CuMg3O4 (I4/mcm, no. 140) was studied in r2SCAN+U, where its shear modulus of elasticity equals 114 GPa and its Young's modulus (Y) equals 279 GPa.
CaZnSbH (R-3m, no. 166) was studied in r2SCAN, where its calculated direct band gap equals 0.98 eV.
BiMoN3 (R3c, no. 161) was studied in r2SCAN, where its net spin moment equals 0.0 μB/atom.
Within linear response in PBEsol, LiSc2O3 (P-3m1, no. 164) is found to have a λ of 1.01.
Within r2SCAN, the (130) surface of Ta3Ge (Cmcm) is found to have a vacuum work function of 4.5 eV.
Within r2SCAN, of the electrons alone, at long wavelengths, Cu5Ga2Al3O10 (R-3m, no. 166) is found to have an optical birefringence of 0.336 and a refractive index of 2.310.
Within r2SCAN, a (0001)-oriented surface of Co6Ni9Ga (R-3m, no. 166) is found to have an E_surf of 2.0 J/m2.
Y2O2Te (C2/c, no. 15) was studied in r2SCAN, where its mean atomic volume equals 19 Å3/atom.
SnGeO4 (P2_1/c, no. 14) was studied in r2SCAN, where its shear modulus of elasticity equals 118 GPa and its Young's modulus (Y) equals 302 GPa.
Within AMSET without the carriers' screening of phonons (r2SCAN's bands fitted to HSE06's, with spin-orbit coupling), Zn2AuGaTe4 (I-42m, no. 121) (temperature: 600, bands: hse06, carriers: holes, doping: 19) is found to have a Seebeck coefficient calculated with AMSET at 600 K and a hole concentration of 10¹⁹ cm⁻³ of 350 μV/K, a maximum p-type power factor at 600 K from AMSET of 19.6 μW/(cm K²), a peak thermoelectric power factor (PF) for holes along the most favorable axis calculated with AMSET at 600 K of 20.1 μW/(cm K²), a best-to-worst-axis S²σ ratio at 600 K from AMSET, at the hole concentration that maximises the best-axis S²σ of 1.1 and a p-type zT_max at 600 K for an assumed κ_lat of 0.73.
SbAs3 (R3) was studied in r2SCAN+rVV10, where its ρ equals 5.59 g/cm³ and its crystal binding energy relative to isolated atoms equals 2.95 eV atom⁻¹.
Li4RuBe12Al12 (I-43m, no. 217) (start: r²SCAN) was studied in G₀W₀@r2SCAN, where its G0W0 electron lifetime at 2 eV equals 12.4 fs, its G₀W₀ IMFP for 2 eV electrons equals 4.3 nm, its hot-hole lifetime at 2 eV (G0W0) equals 8.7 fs, its inelastic scattering length of holes at 2 eV in the G0W0 approximation equals 3.1 nm and its G₀W₀ IMFP for 5 eV electrons equals 1.1 nm.
Li2BeSnTe4 (I-42m) was studied in r2SCAN+rVV10 with the gap of HSE06, with independent particles, where its k (film, λ = 248 nm) equals 1.36 and its n_film(248 nm) equals 2.88.
Within r2SCAN, ScRhO3 (R3c, no. 161) (temperature: 300, grain: 2) is found to have a phonon thermal conductivity κ_ph in the direction where it is highest, from the Boltzmann equation with r2SCAN at 300 K of 29.59 W/m-K, an isotopically pure average lattice thermal conductivity at 300 K (r2SCAN, BTE) of 25.15 W/m-K, a 4-phonon to total scattering rate ratio for heat-carrying modes (phonon BTE, r2SCAN, 300 K) of 2.6 %, a Λ_50 at 300 K (phonon BTE, r2SCAN) of 65.4 nm, an a-axis lattice thermal conductivity at 300 K (r2SCAN, phonon BTE) of 22.92 W/m-K and a b-axis lattice thermal conductivity at 300 K from the Boltzmann transport equation with r2SCAN of 22.92 W/m-K.
BaAl9Bi2Sb7Te (R3m) was studied in r2SCANh, where its net spin moment equals 0.0 μB/atom.
Within HSE06, IrBeB3 (Pmn2_1, no. 31) is found to have a mean atomic volume of 8 Å3/atom.
Tl2CaSe2 (R-3m) was studied in r2SCAN+rVV10, where its calculated band gap equals 1.1 eV.
Experiment gives Cs2PdI2Cl4 (I4/mmm) a volume of 33.15 Å³/atom (diffraction). Cs2PdI2Cl4 (I4/mmm, no. 139) was studied in r2SCAN+rVV10, where its mean atomic volume equals 32 Å3/atom.
CoNi2Ga2Ge (Ama2, no. 40) was studied in r2SCAN, where its net spin moment equals 0.0 μB/atom.
Be2SnGeP4 (I-4, no. 82) was studied in derived from AMSET without the carriers' screening of phonons (r2SCAN's bands fitted to HSE06's, with spin-orbit coupling), and from the phonons' Boltzmann equation (r2SCAN), where its dimensionless figure of merit at 900 K, optimised over electron concentration, with the phonon thermal conductivity scaled from 300 K equals 0.32.
Within r2SCAN, Ca3Co2O7 (Cmc2_1, no. 36) is found to have a bulk modulus of 158 GPa.
Within r2SCAN, BaBi3O4SeI (Pm, no. 6) is found to have a formation enthalpy of -1.5 eV atom⁻¹.
Within r2SCAN+rVV10, a (101)-oriented surface of Zn2SiSe4 (I-42m, no. 121) is found to have an E_surf of 0.4 J/m2.
Within r2SCAN, with HSE06's ε∞, CuMoO4 (Cm) is found to have a static dielectric constant of 13.
Within HSE06, RaMnO3 (P63/mmc) is found to have a calculated direct band gap of 4.05 eV, a ρ of 7.60 g/cm³ and an energy relative to competing phases of -43 meV/atom.
Within r2SCAN, TaPdPt2 (I4/mmm) is found to have a bulk modulus of 271 GPa.
NaCaWReO8 (I-4, no. 82) was studied in r2SCAN, where its ρ equals 5.88 g/cm³, its energy relative to competing phases equals 27 meV/atom and its crystal binding energy relative to isolated atoms equals 5.85 eV atom⁻¹.
Within the Bethe-Salpeter equation (on r2SCAN's bands), BeWO4 (I-4, no. 82) (gap: G0W0) is found to have a Bethe-Salpeter binding energy E_b of the first singlet exciton of 2.938 eV, a splitting between the lowest singlet and the lowest bright exciton of 393 meV, an energy spacing from the lowest singlet exciton (S_1) to the first nondark one of 0.000 meV, a first bright exciton's total oscillator strength of 0.38 per nm³, a f_osc (first bright exciton, optimal polarization) of 1.1 per nm³ and an E(S_1) − E(T_1) of 431.2 meV.
ScPt3B (Cmm2, no. 35) was studied in r2SCAN, where its net spin moment equals 0.0 μB/atom.
Measurements on Bi2GeTe4 (R-3m) find a formation enthalpy of -149.8 kJ/mol (298 K, EMF). Bi2GeTe4 (R-3m) was studied in optB88-vdW, where its formation enthalpy equals -0.2 eV atom⁻¹.
Within r2SCAN+rVV10, Cs4Na2Y2(O2)F10 (Fmmm, no. 69) is found to have a formation enthalpy of -3.3 eV atom⁻¹.
Within r2SCAN, W6O15N (P2/m, no. 10) is found to have a calculated band gap of 0.0 eV.